Computed values

| Compound | Space group | System | experimental value | Functional | Remark | Result |
|---|---|---|---|---|---|---|
| orthorhombic GeSi5 | Imm2 | +1% uniaxial strain along [001] | - | GLLB-SC | - | theoretical electronic band gap 0.90 eV |
| orthorhombic BaSn | Cmcm | - | - | PBEsol | - | theoretical electronic band gap 0.00 eV |
| orthorhombic ReMoO6 | Cmmm | - | - | PET-MAD-S 1.6 (machine-learned potential) | without LO-TO splitting | highest phonon wavenumber at q = 0 (without LO–TO splitting) 922 cm^-1 |
| trigonal NbWSe2Te2 | P3m1 | - | - | rev-vdW-DF2 | - | ΔHf -0.45 eV per atom |
| orthorhombic Ca5TiMn4O15 | Pmm2 | - | - | PBE+U | - | magnetic moment 0.48 μB/atom |
| Zr2P2ClBr | - | 2D sheet | - | PBEsol | - | cell length a 3.798 Å; average distance from each atom to its closest neighbor 2.634 Å; out-of-plane distance between the outermost atoms 7.395 Å; shortest Br–neighbor distance in the first coordination shell 2.854 Å; distance from Br to its farthest first-shell neighbor 2.854 Å |
| hexagonal GaSc5N6 | P-6m2 | - | - | r2SCAN | - | cell length a 3.681 Å; c-axis length 13.40 Å; crystal density 3.997 g/cc; average distance from each atom to its closest neighbor 2.126 Å; shortest N–neighbor distance in the first coordination shell 2.125 Å; distance from N to its farthest first-shell neighbor 2.278 Å |
| 3R-moly disulfide | - | - | volume = 17.61 Å³/atom (diffraction) | vdW-DF-C09 | - | V/N 17.3 A^3/atom |
| rhombohedral YInN2 | R-3m | - | - | PET-MAD-S 1.6 (machine-learned potential) | without LO-TO splitting | highest phonon wavenumber at q = 0 (without LO–TO splitting) 570 cm^-1 |
| tetragonal CuTaCo2 | P4/mmm | - | - | PBE | - | electronic DOS in a window of about ±0.2 eV centered on the Fermi energy 0.602 states/eV per atom; ⟨vF⟩ 1.971 10⁵ m/s; spin polarization near EF -19.97 %; largest single-site spin moment (m_max) 0.169 μ_B; unscreened plasma energy averaged over polarisation directions 2.882 eV; Drude ħω_p (ab-plane component) 3.071 eV |
| rhombohedral Ta2Nb3N5 | R-3m | at 5 GPa | - | PBE | - | cell length a 3.112 Å; c-axis length 38.05 Å; crystal density 11.09 g/cc; average distance from each atom to its closest neighbor 2.189 Å; shortest Nb–neighbor distance in the first coordination shell 2.206 Å; distance from Nb to its farthest first-shell neighbor 2.226 Å |
| CsAu3SbCl | P3m1 | - | - | PBEsol | doubtful: it includes the strain energy of another functional's geometry | ΔHf -0.25 eV per atom |
| Ti3Al3C5 | P63/mmc | +2% biaxial strain in the (0001) plane, other dimensions held | - | PET-OMat-S (machine-learned potential) | - | E(ε) − E(0) 13.57 meV per atom; mean in-plane stress σ∥ (positive = tensile) 9.778 GPa |
| monoclinic Ta2Nb3C5 | C2/m | - | - | r2SCAN | - | ⟨d⟩ from the C site to its 6 NNs 2.239 Å |
| tetragonal Hg2MgSeTe2 | I-4m2 | - | - | PBE | - | V/N 34.0 A^3/atom |
| monoclinic TiPtSe4 | P2/m | - | - | PBE+D3(BJ) | - | V/N 20.7 A^3/atom |